Computed values

| formula | space group | case | functional | remark | result | expt. |
|---|---|---|---|---|---|---|
| Pd6Si2Ge | P-6, No. 174 | - | r²SCAN | - | density of electronic states g(E) within roughly 0.4 eV on either side of the Fermi level 0.203 states/eV per atom | - |
| Al3PAs2 | Imm2, No. 44 | neutral arsenic vacancy defect, 30-atom simulation cell | PBE | doubtful | cell spin magnetic moment 1 μB | - |
| LaCuOSe(100) | P4/nmm, No. 129 | 4.0 Å thick | PBE+U+D3 | doubtful: it includes the strain energy of another functional's geometry | surface energy 1.07 J m⁻² | - |
| cuprite-type Ag2O | Pn-3m, No. 224 | nitrogen incorporated on the oxygen sublattice, 1 in every 8 substituted | LDA | - | computed energy gap between occupied and unoccupied states 0.000 eV | - |
| KRbHg7 | P3m1, No. 156 | - | LDA (VWN) | doubtful: it includes the strain energy of another functional's geometry | mixing energy relative to Rb2Hg7 and K2Hg7 in the P-3m1 structure 1.216 meV/atom | - |
| anatase TiO2 | I41/amd | (100) surface, 5.7 Å film | MACE-MPA-0+D3(BJ) (machine-learned potential) | - | surface energy 0.93 J m⁻² | TiO2 (anatase, I41/amd): mean surface energy 0.7 J/m² |
| PbCrO4 | Cmmm, No. 65 | - | PBEsol | without LO-TO splitting | top zone-centre optical mode 674 cm⁻¹ | PbCrO4 (P21/c): highest zone-centre phonon 879 cm⁻¹ (295 K, Raman scattering) |
| BaAgO2 | Cmcm, No. 63 | - | PBE | - | volume 18.6 Å^3/atom | - |
| molysite (FeCl3) | R-3 | sheet, 2 layers | LDA | not the ground state | highest spin moment of any atom 3.800 μB | - |
| La4AgAuCu2Se8 | P2, No. 3 | - | BLYP | - | me* 0.43 m₀ | - |
| EuGe2-type CaSi2 | - | - | PBEsol | doubtful: it includes the strain energy of another functional's geometry | formation energy per atom -0.40 eV/atom | CaSi2 (R-3m): formation enthalpy -113 kJ/mol (give or take 0.017, at 298 K, from vapour pressures by Knudsen effusion) |
| TaNb3 | Fm-3m, No. 225 | neutral tantalum vacancy defect, 32-atom supercell, Ta-rich conditions | PBE | - | formation energy 2.40 eV | - |
| ilmenite-type MgSnO3 | R-3 | (11-20) surface, 5.3 Å film | LDA | - | computed energy band gap 2.00 eV | MgSnO3 (phase not stated): optical gap 3.38 eV (film, direct allowed, spray-deposited from 1:1 Mg:Sn solution, annealed at 500 C, Tauc plot) |
| TiNiSi2(100) | Pmn21, No. 31 | 3.8 Å thick | r²SCAN | - | WF 4.56 eV | - |
| Ge3Si5 | Pmm2, No. 25 | neutral germanium vacancy defect (site 1 of 2), +1.5% biaxial strain in the (001) plane, 32-atom supercell | PBEsol | - | average displacement of first-nearest-neighbor atoms away from the defect site -0.249 Å; maximum host-atom displacement 0.286 Å | - |
| cuprite Cu2O(111) | - | 9.8 Å thick | PBEsol | - | E_vac − E_VBM 4.86 eV | ionisation energy 5.62 eV (cuprite, simple cubic, (111) face, 300 K, photoemission with 6 eV laser light) |